With HSE06@PBE, we obtain for monoclinic ordered AlP0.75As0.25 [Pm] (+1.5% biaxial strain in (100), no Poisson relaxation) a computed band gap of 2.2 eV.
With HSE06@PBE, we obtain for wurtzite gallium nitride (+1.5% (0001) biaxial strain) a computed band gap of 3.0 eV. In experiments on unstrained GaN (P63mc), the band gap is 3.44 eV (direct).
Calculations on cubic Ge3N4 (germanium nitride) [Fd-3m] (at the lattice parameters of Si3N4) with GLLB-SC yield a computed band gap of 4.7 eV.
Calculations on hexagonal MgSe2 [P6_3/mmc] with HSE06 yield a computed band gap of 0.7 eV.
With r²SCAN+rVV10, we obtain for trigonal InB5N3P3 [P3m1] a computed band gap of 0.0 eV.
With GW (G₀W₀@PBE), we obtain for tetragonal Nb2O5 (niobium pentoxide) [I4/mmm] a computed band gap of 2.2 eV. Experiment gives Nb2O5 (U3O8 type) a band gap of 3.3 eV.
Calculations on monoclinic GaAlInB5N8 [Pm] (-0.75% (001) biaxial strain) with HSE06@PBE yield a computed band gap of 3.9 eV.
With PBE, we obtain for a freestanding sheet of BiScS3 a computed band gap of 2.1 eV.
With HSE06@PBE, we obtain for trigonal ordered W0.5Mo0.5SSe [P3m1] (-1% axial strain in the [11-20] direction) a computed band gap of 1.2 eV. Experimentally, W0.5Mo0.5SSe (alloy, P63/mmc) has an optical gap of 1.74 eV (nanostructure, UV-Vis absorbance).
Calculations on tetragonal CaSn3Se2S2 [P4/mmm] with HSEsol yield a computed band gap of 0.0 eV.
Calculations on B3N2P [Amm2] with HSE06@PBE yield a computed band gap of 1.5 eV.
With HSE06, we obtain for tetragonal ordered Sc0.6In0.4N [I4/mmm] (+1.5% (001) biaxial strain) (remark: doubtful: the k-points may have missed a band edge, or a crossing of bands) a computed band gap of 1.5 eV.
Calculations on tetragonal SrPbTi2O6 [I4mm] with HSE06 yield a computed band gap of 3.2 eV. Experiment gives Pb0.5Sr0.5TiO3 (alloy) an optical gap of 3.55 eV (film).
Calculations on MgZn2O3 [P2/m] with HSEsol yield a computed band gap of 3.0 eV. In the lab, MgZn2O3 (alloy, P63mc) shows a band gap of 3.99 eV (film, optical transmission).
With GLLB-SC, we obtain for monoclinic ZrBr4 (zirconium tetrabromide) [P2/c] (+1.5% (001) biaxial strain) a computed band gap of 4.7 eV.
Calculations on monoclinic LiCSe2 [P2_1/c] with LDA yield a computed band gap of 0.4 eV.
Calculations on tetragonal ordered K0.5Na0.5LiSe [P4mm] (+2% (001) biaxial strain) with PBE0@PBE yield a computed band gap of 3.7 eV.
With PBEsol, we obtain for tetragonal CuScGaC2 [P-4m2] a computed band gap of 0.0 eV.
Calculations on a sheet of AgGaSeTe (on the lattice of InGaSeTe) with HSE06 yield a computed band gap of 0.0 eV.
With PBEsol, we obtain for orthorhombic V3Mn3Sn2 [Amm2] (+0.8% (001) biaxial strain) a computed band gap of 0.0 eV.
Calculations on triclinic Bi3SbSTe5 [P1] (shear strain of +0.75% between the [010] and [100] directions) with HSE06@PBE yield a computed band gap of 0.6 eV.
With PBE0@PBE, we obtain for orthorhombic InPO4 (indium phosphate) [Pnma] a computed band gap of 5.6 eV. In experiments on InPO4 (orthorhombic, Cmcm), the band gap is 4.5 eV.
With PBE0@PBE, we obtain for zinc-blende sodium chloride a computed band gap of 6.9 eV. Experimentally, NaCl (Fm-3m) has a band gap of 8.5 eV.
With optB88-vdW, we obtain for Ruddlesden-Popper Ba2ZrO4 [I4/mmm] a computed band gap of 3.1 eV.
With PBEsol, we obtain for triclinic KHg [P-1] a computed band gap of 0.0 eV. In the lab, KHg (P-1) shows a band gap of 0 eV (a metal, no gap).
With HSE06@PBE, we obtain for monoclinic InGaO3 [Cm] (-3% axial strain in the [010] direction) a computed band gap of 2.8 eV. Experimentally, unstrained InGaO3 (β-Ga2O3 type, C2/m) has a band gap of 3.3 eV (approximate).
Calculations on cubic NaNbO3 (sodium niobate) [Pm-3m] with HSE06@PBE yield a computed band gap of 3.6 eV. In the lab, NaNbO3 (Pm-3m) shows a band gap of 3.29 eV (cubic perovskite).
Calculations on tetragonal Fe2Co2Pt [I4mm] with rSCAN yield a computed band gap of 0.0 eV.
Calculations on hexagonal LiNbCl3 [P6_3/mmc] with PBE yield a computed band gap of 0.0 eV.
Calculations on PtCu2Al3 [Fmm2] with MS2 yield a computed band gap of 0.0 eV.
With GW (G₀W₀@PBE), we obtain for Ti2SiGeN4O2 [P1] a computed band gap of 4.3 eV.
With r²SCAN, we obtain for tetragonal ordered PbS0.2Te0.8 [I4/mmm] (+2% (001) biaxial strain) a computed band gap of 0.7 eV.